{"compound": "potassium vanadium oxide K3V5O14", "space_group": "#157", "method": "hybrid DFT (HSE06)", "calculated energy band gap [eV]": 3.63}
{"compound": "sodium oxide Na2O", "space_group": "#225", "method": "hybrid DFT (HSE06)", "calculated energy band gap [eV]": 3.50}
{"compound": "Cu3 P1 S4", "space_group": "#121", "method": "hybrid DFT (HSE06)", "calculated energy band gap [eV]": 2.13}
{"compound": "Cu2HgSiSe4", "space_group": "Pmn21", "method": "HSE06 with spin-orbit coupling", "calculated energy band gap [eV]": 1.00}
{"compound": "BaGaF", "space_group": "Cmcm", "method": "DFT (r2SCAN)", "calculated energy band gap [eV]": 0.00}
{"compound": "Bi3 Cl4 Lu1 O4", "space_group": "#38", "method": "hybrid DFT (HSE06)", "calculated energy band gap [eV]": 3.85}
{"compound": "tetragonal BiOI", "space_group": "#129", "experiment": "band gap 1.74 eV (matlockite, indirect)", "method": "r2SCAN+D4", "calculated energy band gap [eV]": 1.92}
{"compound": "bismuth indium selenide BiInSe2", "space_group": "#123", "method": "hybrid DFT (HSE06)", "calculated energy band gap [eV]": 0.00}
{"compound": "Cl6 Cs2 Na1 Sb1", "space_group": "#160", "method": "G0W0 with spin-orbit coupling", "calculated energy band gap [eV]": 5.76}
{"compound": "lutetium yttrium telluride LuYTe3", "space_group": "#148", "method": "hybrid DFT (HSE06)", "calculated energy band gap [eV]": 1.77}
{"compound": "Bi1 I2 S2 Sb1", "space_group": "#31", "method": "hybrid DFT (HSE06)", "calculated energy band gap [eV]": 2.26}
{"compound": "LiCu2Zn intermetallic", "space_group": "#225", "method": "DFT-PBEsol", "calculated energy band gap [eV]": 0.00}
{"compound": "lithium yttrium bromide Li3YBr6", "space_group": "#12", "method": "hybrid DFT (HSE06)", "calculated energy band gap [eV]": 5.28}
{"compound": "Tl3BiF6", "space_group": "P-6", "method": "DFT (r2SCAN)", "calculated energy band gap [eV]": 2.38}
{"compound": "ZrBeP2", "space_group": "P3m1", "method": "DFT (r2SCAN)", "calculated energy band gap [eV]": 0.00}
{"compound": "In2 Se2 Te1", "space_group": "#8", "method": "r2SCAN+rVV10", "calculated energy band gap [eV]": 0.78}
{"compound": "yttrium nickel gallium silicide Y3NiGa3Si2", "space_group": "#189", "method": "DFT (r2SCAN)", "calculated energy band gap [eV]": 0.00}
{"compound": "Ge1 Li6 O9 Si2", "space_group": "#36", "method": "DFT (r2SCAN)", "calculated energy band gap [eV]": 5.08}
{"compound": "wurtzite LiI", "experiment": "LiI (P63mc): optical gap 6.12 eV (film, exciton spectrum)", "method": "GW (G0W0 from r2SCAN)", "calculated energy band gap [eV]": 6.80}
{"compound": "LiTlCl4", "space_group": "I-4", "method": "r2SCAN+rVV10", "calculated energy band gap [eV]": 2.69}
{"compound": "SnSO4", "space_group": "Pnma", "method": "hybrid DFT (HSE06)", "calculated energy band gap [eV]": 5.27}
{"compound": "B1 Be1 Bi1 H2 O5", "space_group": "#9", "method": "r2SCAN+rVV10", "calculated energy band gap [eV]": 4.49}
{"compound": "thallium calcium iodide TlCaI3", "space_group": "#148", "method": "hybrid DFT (HSE06)", "calculated energy band gap [eV]": 4.13}
{"compound": "Ir1 P1 S1", "space_group": "#31", "method": "hybrid DFT (HSE06)", "calculated energy band gap [eV]": 1.96}
{"compound": "zinc indium selenide ZnIn2Se4", "space_group": "#186", "experiment": "ZnIn2Se4 (I-4): band gap 1.82 eV", "method": "HSE06+D3", "calculated energy band gap [eV]": 0.83}
{"compound": "calcium aluminum silicide CaAlSi", "space_group": "#109", "experiment": "CaAlSi (P-6m2): band gap 0 eV (a metal, no gap)", "method": "r2SCAN+rVV10", "calculated energy band gap [eV]": 0.00}
{"compound": "CsPbBiS3", "space_group": "P21/m", "method": "r2SCAN+rVV10", "calculated energy band gap [eV]": 1.27}
{"compound": "β-Rb2C2O4", "method": "an optimally tuned hybrid with spin-orbit coupling", "calculated energy band gap [eV]": 7.26}
{"compound": "In1 S1 Se1 Ta1", "space_group": "#156", "method": "DFT (r2SCAN)", "calculated energy band gap [eV]": 0.00}
{"compound": "LiAlSnF6", "space_group": "R3m", "method": "hybrid DFT (HSE06)", "calculated energy band gap [eV]": 5.92}
{"compound": "mercury tin sulfide HgSn2S5", "space_group": "#11", "method": "hybrid DFT (HSE06)", "calculated energy band gap [eV]": 0.97}
{"compound": "Cl3 Ge1 Rb1", "space_group": "#198", "experiment": "Cl3 Ge1 Rb1 (P21/m): optical gap 3.9 eV (powder, UV-visible absorption edge)", "method": "DFT (r2SCAN)", "calculated energy band gap [eV]": 4.12}